Computed values

Formula  Symmetry  System  expt.  Method  Remark  Result
Pr2Sn2O7  Fd-3m  (211) surface, atoms: as cut  -  band alignment in G0W0 (on r2SCAN's bands)  4f levels left out  IP (G0W0) 6.72 eV; E_vac − E_CBM (G_0W_0) 1.73 eV
Al2Ge2O7(11-1) slab  C2/c, No. 15  -  -  band alignment in G0W0 (on r2SCAN's bands)  -  IP (G0W0) 10.34 eV; G0W0 electron affinity of the most stable surface 3.26 eV
post-perovskite CaSnO3(130) slab  -  -  CaSnO3 (Pnma): ionisation energy 8.305 eV (film, 12 nm, in situ UPS)  band alignment in G0W0 (on r2SCAN's bands)  -  IP (G0W0) 6.77 eV; G0W0 electron affinity of the most stable surface 1.78 eV
AgIn3P2Te2(001) slab  P-4m2, No. 115  -  -  band alignment in G0W0 (on r2SCAN's bands)  -  IP (G0W0) 5.40 eV; G0W0 electron affinity of the most stable surface 4.69 eV
pyrochlore Sc2Si2O7(110) slab  -  -  -  band alignment in G0W0 (on r2SCAN's bands)  -  IP (G0W0) 8.26 eV; E_vac − E_CBM (G_0W_0) 1.49 eV; CBM energy above the H⁺/H₂ redox level at pH 7 (G₀W₀) 2.54 eV; O₂/H₂O redox energy at pH 7 relative to the G0W0 quasiparticle VBM 3.00 eV; limiting driving force for water splitting at pH 7 on the most stable surface (G0W0) 2.54 eV
CaSnF6(01-12) slab  R-3, No. 148  -  -  band alignment in G0W0 (on r2SCAN's bands)  -  IP (G0W0) 13.36 eV; E_vac − E_CBM (G_0W_0) 2.71 eV
Zn2SiTe4(001) slab  I-4, No. 82  -  -  band alignment in G0W0 (on r2SCAN's bands)  about 0.5 eV more on a face of like energy  IP (G0W0) 5.79 eV; G0W0 electron affinity of the most stable surface 3.86 eV
BiSb3S6  Pmc21  (010) surface  -  band alignment in G0W0 (on r2SCAN's bands)  -  IP (G0W0) 6.85 eV; E_vac − E_CBM (G_0W_0) 5.02 eV